r2SCANh predicts that L12 IrMn3 (Pm-3m) has a mean atomic volume of 14.6 Å³ per atom.
When PbPt (P63/mmc) is measured, the volume is 21.49 Å³/atom (diffraction). r2SCAN+rVV10 gives NiAs-type PbPt a mean atomic volume of 21.9 Å³ per atom.
Measurements on NaO6Si2V (C2/c) find a volume of 10.67 Å³/atom (diffraction). SCAN predicts that natalyite (NaO6Si2V) has a mean atomic volume of 10.6 Å³ per atom.
Experiment gives ZnBr2 (I41/acd) a volume of 29.42 Å³/atom (diffraction). MACE-MPA-0 (a learned potential that was trained on PBE), at its own relaxed structure and not DFT's predicts that ZnBr2 (I41/acd) has a mean atomic volume of 36.2 Å³ per atom.
Measurements on Cs2Hg3I8 (Cm) find a volume of 45.23 Å³/atom (294 K, diffraction). LAK gives Cs2Hg3I8 (Cm) a mean atomic volume of 48.4 Å³ per atom.
Measurements on I6Pb5S2 (C2/m) find a volume of 35.26 Å³/atom (diffraction). AM05 gives I6Pb5S2 (C2/m) a mean atomic volume of 37.2 Å³ per atom.
Experimentally, BaGd2CuO5 (Pnma) has a volume of 14.16 Å³/atom (diffraction). PBE+D3 gives BaGd2CuO5 (Pnma) a mean atomic volume of 14.1 Å³ per atom.
In experiments on O8Te3Zr (Ia-3), the volume is 15.06 Å³/atom (293 K, diffraction). HSEsol predicts that O8Te3Zr (Ia-3) has a mean atomic volume of 14.9 Å³ per atom.
In experiments on BaHgSe2 (Pmc21), the volume is 30.76 Å³/atom (153 K, diffraction). HSE06+D3 predicts that BaHgSe2 (Pmc21) has a mean atomic volume of 29.8 Å³ per atom.
When NNd (Fm-3m) is measured, the volume is 16.90 Å³/atom (diffraction). BLYP gives NNd (Fm-3m) a mean atomic volume of 17.9 Å³ per atom.
Experiment gives Cu3S4V (P-43m) a volume of 19.59 Å³/atom (diffraction). GGA-PBE predicts that sulvanite (Cu3S4V) has a mean atomic volume of 20.0 Å³ per atom.
Measurements on AgZr2 (I4/mmm) find a volume of 21.08 Å³/atom (diffraction). LAK predicts that AgZr2 (I4/mmm) has a mean atomic volume of 22.7 Å³ per atom.
In experiments on B4Nd (P4/mbm), the volume is 10.56 Å³/atom (diffraction). r2SCAN-L predicts that B4Nd (P4/mbm) has a mean atomic volume of 10.8 Å³ per atom.
r2SCAN+D3 predicts that Nb2AlC MAX phase (P63/mmc) has a mean atomic volume of 14.4 Å³ per atom.
Experiment gives Ba2Cu4O8Y (Cmmm) a volume of 13.47 Å³/atom (diffraction). vdW-DF3-opt2 gives Y-124 (Ba2Cu4O8Y) a mean atomic volume of 13.4 Å³ per atom.
GGA-PBEsol predicts that GeMnRu2 (Fm-3m) has a mean atomic volume of 13.0 Å³ per atom.